DFT results

At the HSE12 level, RbCrS₂ (space group R3m) shows a net magnetic moment μ of 0.8 μB/atom.
At the r2SCAN+rVV10 level, Co3Al (space group Fm-3m) shows a net magnetic moment μ of 1.2 μB/atom.
According to r2SCAN+D3(BJ), MgCdVO₄ (space group Cm) has a net magnetic moment μ of 0.1 μB/atom.
According to r2SCAN meta-GGA, V3Co4Zn (space group R-3m) has a net magnetic moment μ of 0.6 μB/atom.
According to HSE06 hybrid DFT, WMn₂Pt (space group P4/mmm) has a net magnetic moment μ of 1.1 μB/atom.
According to AM05, Mn4Pd3Ni (space group P4/mmm) has a net magnetic moment μ of 2.2 μB/atom.
At the PBEsol+SOC level, LaFe₂ (space group Fd3̄m) shows a net magnetic moment μ of 1.1 μB/atom.
According to PBEsol+SOC, MnFe2Si (space group Fm-3m) (+1.6% biaxial strain in the (110) plane, other dimensions held) has a net magnetic moment μ of 0.8 μB/atom. In the lab, unstrained MnFe2Si (Fm-3m) shows a saturation moment per atom of 0.4625 μB (2 K, spontaneous magnetization).